We ran WC on CuGeLi₂ (F4̄3m) (constrained to the Li₂AuGe lattice) and found that its density of states within about 0.2 eV of the Fermi level is 0.303 states/eV per atom and its mean Fermi velocity is 8.426 10⁵ m/s.
We ran HSEsol on 3R-tungsten(IV) selenide and found that its calculated smallest direct gap is 1.918 eV. Experiment gives WSe2 (2H, P63/mmc) a smallest direct gap of 1.71 eV (77 K, A exciton transition energy, exciton binding not added).
When ruthenium tetraoxide (RuO₄) (C2/c) (-1.6% strain applied along the [001] axis) is calculated with rev-vdW-DF2 (remark: doubtful), the hole mass (harmonic mean over directions) is 2.701 m_e.
When ordered GeS₀.₂₅Se₀.₇₅ (Pmmm) is calculated with r²SCAN (remark: doubtful: it includes the strain energy of another functional's geometry), the formation energy is -0.13 eV/atom.
We ran EAM (force field) on hcp wolfram (remark: doubtful: it relaxed to a cell whose proportions differ from the given one's by over 8%; without LO-TO splitting) and found that its highest zone-center phonon frequency is 173 cm-1.
We ran GGA-PBE on cubic lead(II) titanate (Pm3̄m) and found that its calculated smallest direct gap is 1.646 eV.
We ran rVV10 on GeSnBr4 (P4/nmm) and found that its calculated band gap is 1.37 eV.
When hexagonal La2O3 (P-3m1) is calculated with HSE06@PBE, the calculated smallest direct gap is 5.780 eV. Experiment gives La2O3 (C-form, Ia-3) an optical gap of 5.6 eV (film, onset of strong absorption, UV absorption edge).
When Br₂P₂VW (P6̄m2) is calculated with rev-vdW-DF2 (remark: doubtful), the density is 6.789 g/cm³, the mean distance to the nearest neighbour is 2.498 Å, the lattice constant a is 3.232 Å, the lattice constant c is 12.34 Å and the mean distance from the V site to its 6 nearest neighbours is 2.529 Å.
When CoCuLa₂Sb₄ (P4̄m2) (ε_biax = +1.5% in the (001) plane, all other strains zero) is calculated with GGA-PBEsol, the density of states within about 0.2 eV of the Fermi level is 0.705 states/eV per atom, the spin polarisation near the Fermi level is -29.29 %, the energy relative to the unstrained cell is 6.010 meV/atom and the mean in-plane stress, positive in tension is 2.632 GPa.
When ordered Sn₀.₅Si₀.₅O₂ (C2) (+0.8% strain applied along the [010] axis) is calculated with LDA, the mean electron effective mass is 0.72 m_e.
When an ultrathin sheet of HfTaTe₄ (biaxial in-plane strain ε = +1%) is calculated with GGA-PBE, the mean distance to the nearest neighbour is 2.841 Å, the height between the outermost atoms is 3.599 Å, the shortest distance from Hf to its first shell of neighbours is 2.881 Å and the longest distance from Hf to its first shell of neighbours is 2.882 Å.
When W2Co2CuAl3 (Pmmm) (-1.5% biaxial strain in the (100) plane) is calculated with EAM (force field) (remark: doubtful: it relaxed to a cell whose proportions differ from the given one's by over 8%), the energy relative to the unstrained cell is 2.231 meV/atom and the mean in-plane stress, positive in tension is -1.654 GPa.
We ran GGA-PBE on A7 elemental antimony (-1.5% strain applied along the [11̄00] axis) and found that its lattice constant a is 4.334 Å, its lattice constant c is 11.55 Å, its density is 6.393 g/cm³, its mean distance to the nearest neighbour is 2.936 Å, its shortest distance from Sb to its first shell of neighbours is 2.936 Å and its longest distance from Sb to its first shell of neighbours is 3.421 Å. Experiment gives unstrained Sb (R-3m) a = 4.301, c = 11.232 Å (78 K, diffraction) and a density of 6691 kg/m³ (293 K).
When FeNi (Pm3̄m) is calculated with SevenNet-l3i5 (machine-learned potential) (remark: without LO-TO splitting), the highest zone-center phonon frequency is 253 cm-1.
We ran PET-OMAD-S (machine-learned potential) on Bi₂O₈PV (I4̄) and found that its lowest optical phonon at the zone centre (negative if imaginary) is 74.66 cm⁻¹.